First-principles data

pyrite-type ruthenium ditelluride was studied in GGA-PBEsol (remark: without LO-TO splitting), where its highest Γ-point phonon frequency equals 237 cm^-1. As measured, it has a highest zone-centre phonon of 247 cm⁻¹ (single crystal, 80 K, far-infrared reflectance peak).
Within GFN1-xTB (tight binding), ordered In0.6Ga0.4P (space group R3m) (remark: without LO-TO splitting) is found to have a highest Γ-point phonon frequency of 373 cm^-1.